When SiO2 (amorphous) is measured, the mean surface energy is 0.27 J/m² (surface enthalpy). When the α-cristobalite SiO$_{2}$ (001) surface (space group No. 92) (7.0 Å film) is calculated with DFT (r2SCAN) (remark: doubtful: it includes the strain energy of another functional's geometry), the E$_{surf}$ is 2.18 J m-2.
When a neutral titanium vacancy in trigonal MoTiSeTe$_{3}$ (space group No. 156) (24-atom cell, from the pure elements) is calculated with rev-vdW-DF2, the E$_{form}$ is 3.46 eV.
We ran DFT-PBE on gallium replacing germanium (site 1 of 2) in orthorhombic HfGe$_{2}$SiO$_{8}$ (space group No. 47) (1 in 6) and found that its energy of substitution is 0.75 eV.
When SiC (4H, P63mc) is measured, the band gap is 3.26 eV (indirect). When rhombohedral SiC (space group No. 160) is calculated with revPBE, the calculated bandgap is 0.47 eV.
When InGaN2 (space group P3m1) is calculated with DFT-PBEsol, the incompressibility is 155 GPa.
We ran DFT-PBE on rhombohedral AlGaB$_{3}$N$_{5}$ (space group No. 160) (remark: doubtful: it includes the strain energy of another functional's geometry) and found that its formation enthalpy is -0.71 eV per atom.
When the (11-20) surface of SnGe4STe4 (space group R3m) (6.3 Å film) is calculated with hybrid DFT (HSE06), the calculated minimum direct energy gap is 0.876 eV.
We ran PET-OMAD-S (machine-learned potential) on Sc3CuAu2Si3 (space group Amm2) and found that its G$_{VRH}$ is 67.65 GPa, its Young's modulus (Voigt–Reuss–Hill average) is 170.8 GPa, its Γ-point frequency of the computational cell's topmost phonon branch is 352.8 1/cm, its ScCuSi–ScAuSi mixing energy (P31m endmembers as reference) is -6.548 meV atom⁻¹, its Voigt-Reuss-Hill Poisson ratio ν$_{VRH}$ is 0.262 and its aggregate compressional wave velocity V$_{P}$ is 5.236 km s⁻¹.
We ran MACE-MPA-0 (machine-learned potential) on orthorhombic PdPtTi$_{2}$Si$_{2}$ (space group No. 31) and found that its wavenumber of the lowest-lying optical phonon at the Brillouin zone centre (negative if imaginary) is 84.49 1/cm.
When monoclinic RuMo$_{2}$N$_{3}$ (space group No. 9) is calculated with DFT-PBEsol, the average DOS within approximately ±0.4 eV of the Fermi level is 0.515 states/eV per atom.
We ran PBE+U on neutral oxygen at an interstitial site in rhombohedral MnS (space group No. 166) (28-atom cell) and found that its total spin moment per cell is 1.925 μB and its largest atomic spin magnetic moment is 4.405 μB.
When tetragonal Ag$_{2}$Na$_{2}$SeTe (space group No. 99) is calculated with PBEsol+D3, the V/N is 22.4 Å^3/atom.
We ran DFT-PBE on the monoclinic FeKSe$_{2}$ (001) surface (space group No. 15) (5.2 Å film) (remark: not the ground state) and found that its total magnetic moment per atom is 0.72 μB/atom.
We ran DFT (LDA) on the (11-20) surface of In2AlSb3 (space group P3m1) (9.1 Å film) and found that its calculated minimum direct energy gap is 1.071 eV.
When tungsten replacing molybdenum (site 1 of 2) in hexagonal MoN (space group No. 194) (25% W) is calculated with DFT (r2SCAN), the average DOS within approximately ±0.4 eV of the Fermi level is 0.358 states/eV per atom.
When a neutral hafnium vacancy in trigonal AlTaHfC (space group No. 164) (32-atom cell) is calculated with DFT-PBE, the average outward movement of the atoms coordinating the defect site is 0.081 angstrom and the maximum host-atom displacement is 0.088 angstrom.
We ran DFT-PBE on the orthorhombic TiSiGe (110) surface (space group No. 22) (8.5 Å film) and found that its E$_{surf}$ is 1.83 J m-2.
We ran PET-MAD-S 1.6 (machine-learned potential) on monoclinic CuAu$_{2}$Pt$_{3}$ (space group No. 12) and found that its incompressibility is 188 GPa.
When the cubic Ir$_{2}$P (111) surface (space group No. 225) (9.7 Å film) is calculated with DFT-PBE, the average DOS within approximately ±0.2 eV of the Fermi level is 0.335 states/eV per atom.
We ran DFT (r2SCAN) on the half-Heusler FeNbSb (110) surface (4.2 Å film) (remark: doubtful: it includes the strain energy of another functional's geometry) and found that its E$_{surf}$ is 1.99 J m-2.
When monoclinic SnGeS$_{2}$ (space group No. 8) is calculated with DFT-PBEsol, the V/N is 21.4 Å^3/atom.
We ran PBE+D3(BJ) on a sheet of TiSSe (space group P3m1) (3 layers) and found that its cleavage energy E$_{cl}$ is 0.56 J m-2.
As measured, BaF2 (Fm-3m) has a band gap of 10.6 eV (probably a direct gap, at 298 K, by two-photon absorption). When orthorhombic BaF2 (space group Pnma) is calculated with HSE03, the calculated bandgap is 8.70 eV.
When the rhombohedral CoMnS$_{2}$ (11-20) surface (space group No. 166) (3.4 Å film) is calculated with DFT-PBEsol (remark: doubtful), the E$_{vac}$ − E$_{F}$ is 4.68 eV.
We ran hybrid DFT (HSE06) on rhombohedral NiCO$_{3}$ (space group No. 167) (remark: not the ground state) and found that its total magnetic moment per atom is 0.40 μB/atom.
We ran DFT-PBEsol on the rhombohedral Zr$_{3}$N$_{2}$ (0001) surface (space group No. 167) (7.8 Å film) and found that its E$_{vac}$ − E$_{F}$ is 4.43 eV.
We ran DFT-PBE on a neutral Ga-on-Al antisite in InGa2AlO6 (space group R3) (40-atom cell, from the pure elements) and found that its E$_{form}$ is 3.00 eV.
We ran DFT-PBE on the monoclinic Fe$_{4}$B$_{3}$ (001) surface (space group No. 15) (3.7 Å film) and found that its average nearest-neighbor distance is 1.919 angstrom, its geometric slab thickness excluding atomic radii is 2.761 angstrom and its closest atom–atom distance is 1.774 angstrom.
When the NiAs-type MgTe (10-10) surface (space group No. 194) (18.3 Å film) is calculated with DFT (LDA), the ionisation energy is 5.81 eV.
We ran DFT-PBEsol on the B2 FeCo (110) surface (space group No. 221) (12.1 Å film) and found that its average DOS within approximately ±0.2 eV of the Fermi level is 0.693 states/eV per atom, its spin polarization near the Fermi level is -52.33 % and its largest atomic spin magnetic moment is 2.875 μB.
When the half-Heusler SnAuSc (110) surface (20.7 Å film) is calculated with hybrid DFT (HSE06), the calculated bandgap is 0.00 eV.
We ran Stillinger-Weber (force field) on rhombohedral ZnCdTeSe (space group No. 160) and found that its V/N is 28.1 Å^3/atom.